MACE-MPA-0 (machine-learned potential) predicts that cubic CaIn<sub>2</sub>O<sub>4</sub> (space group Fd-3m, No. 227) has a longitudinal speed of sound in a polycrystal of 5.460 km/s, a transverse speed of sound in a polycrystal of 2.590 km/s and an elastic Debye temperature of 352.6 K.
MS-B86bl predicts that tetragonal Sc<sub>2</sub>TiZnN (space group P4/mmm, No. 123) (uniaxial strain ε = -4.5% along [001]) has a density of states within about 0.2 eV of the Fermi level of 0.634 states/eV per atom, an energy relative to the unstrained cell of 29.85 meV/atom and a uniaxial stress, positive in tension of -12.91 GPa.
Experiment gives unstrained V2O5 (Pmmn) a smallest direct gap of 2.3 eV (powder, diffuse reflectance). revPBE0 gives α-V2O5 (space group Pmmn) (+2.25% shear strain between [010] and [001]) a calculated smallest direct gap of 4.348 eV.
HSE06 gives trigonal FrLi<sub>3</sub>S<sub>2</sub> (space group P-3m1, No. 164) a formation energy of -1.09 eV/atom.